Simulation summary

platinum disulfide (P63mc, #186), atomically thin sheet, 1L by sX-LDA → calculated E_g 2.1 eV; vs experimental value: PtS2 (1T layered, P-3m1): band gap = 1.03 eV (few layers, film, 3.8 nm, 77 K, STS)
Ca6SbP5 (P31m, #157) by HSE06 hybrid DFT → calculated E_g 0.8 eV
Pd4AuZn5(110) surface (P4/mmm, #123), film 4.1 angstroms in thickness by optB88-vdW → calculated E_g 0.0 eV
lanthanum antimonide(110) surface (P4/mmm, #123), film 17.5 angstroms in thickness by HSE06 hybrid DFT → calculated E_g 0.0 eV; vs experimental value: bulk LaSb (NaCl type, Fm-3m): band gap = 0 eV (a metal, no gap)
YSc2In2N5 (C2/m) by GGA-PBEsol → calculated E_g 1.4 eV
Ti5ZnGa2 (I4/mmm, #139) by HSE06 hybrid DFT → calculated E_g 0.0 eV
NbTi2C3(10-10) surface (P-3m1, #164), film 8.0 angstroms in thickness by HSE12 → calculated E_g 0.0 eV
LiCe2O3H(100) surface (Immm, #71), film 8.6 angstroms in thickness by GGA-PBEsol → calculated E_g 0.0 eV
Sn3S4Se2 (C2/m, #12), atomically thin sheet, 2L by rev-vdW-DF2 → calculated E_g 0.8 eV
ZrRhAs (F-43m, #216) by DD-r²SCANH → calculated E_g 1.7 eV
Y2NiAs2 (P63/mmc), (11-20) surface, 6.1 Å film by HSE03 → calculated E_g 0.4 eV
Ni3Ti-type TiPt3(0001) surface, film 6.7 angstroms in thickness by HSEsol → calculated E_g 0.0 eV
BaSr2Ag6(10-10) surface (P6/mmm, #191), film 7.1 angstroms in thickness by HSE06 hybrid DFT → calculated E_g 0.0 eV
YLuCu4O8 (I-4, #82) by GGA-PBEsol → calculated E_g 0.0 eV
ordered InP0.4Sb0.6 (Imm2, #44) by HSE12s → calculated E_g 0.3 eV
TeO2 (Fdd2) by r2SCAN meta-GGA → calculated E_g 3.6 eV; vs experimental value: TeO2 (P41212): optical gap = 3.5 eV
Ca3RhGa3Ge2(10-10) surface (P-62m, #189), film 5.9 angstroms in thickness by HSE06 hybrid DFT → calculated E_g 0.0 eV
Ga2AlTe4 (I-42m, #121) by HSE06 hybrid DFT → calculated E_g 0.0 eV
PtPdSe4 (C2/m, #12) by r²SCAN+SOC → calculated E_g 0.0 eV
B1 gallium antimonide by r2SCAN meta-GGA → calculated E_g 0.0 eV; vs experimental value: GaSb (F-43m): band gap = 0.8 eV (80 K, optical absorption edge)
Ag2Sn(100) surface (I4/mmm, #139), film 3.6 angstroms in thickness by HISS+SOC → calculated E_g 0.0 eV
TiMo2Ga2 (P4/mbm, #127) by r2SCAN meta-GGA → calculated E_g 0.0 eV
NbV3Te8 (R-3m, #166) by HSE06+D3(BJ) → calculated E_g 0.0 eV
Y2PtIn, slab model of the (110) surface, ~10 Å thick, indexed on the ordered crystal's axes, outermost In replaced by Cd by HSE06 hybrid DFT → calculated E_g 0.0 eV
ordered K0.4Li0.6Br(010) surface (C2/m, #12), film 6.3 angstroms in thickness by HSE06 hybrid DFT → calculated E_g 4.9 eV
BaFeSi3, slab model of the (100) surface, ~8 Å thick, indexed on the ordered crystal's axes, outermost Fe replaced by Co by r2SCAN meta-GGA → calculated E_g 0.0 eV
Ga2AlB2P5(010) surface (Cm, #8), film 3.5 angstroms in thickness by DFT-LDA → calculated E_g 1.6 eV
Cu2ZnSiS2Te2 (Fmm2, #42) by HSE06 hybrid DFT → calculated E_g 1.0 eV
Ca2PtAs2 (C2/m) by GGA-PBEsol → calculated E_g 0.0 eV
YIr2B2(010) surface (Fddd, #70), film 9.2 angstroms in thickness by r2SCAN meta-GGA → calculated E_g 0.0 eV
CrCoPt2 (I4/mmm), (100) surface, 3.7 Å film by GGA-PBEsol (remark: not the ground state) → calculated E_g 0.0 eV
ZrOTe (P4/nmm, #129), atomically thin sheet, 2L by DFT-LDA → calculated E_g 0.6 eV